Compound  Symmetry  Theory  SCPH atomic volume at 300 K using an r2SCAN-corrected potential [Å^3/atom]  Degree of anharmonicity at 300 K (SCPH, machine-learned potential corrected to r2SCAN+rVV10)  Anharmonicity measure σ^A at 300 K without zero-point motion (SCPH, r2SCAN-corrected potential)  observed
Cs₃CuTeS₉  Cmce  self-consistent phonons (a learned potential corrected by r2SCAN+rVV10, on DFT's structure as the potential relaxed it when warm)  30.04  0.29  0.29  volume = 29.61 Å³/atom (diffraction)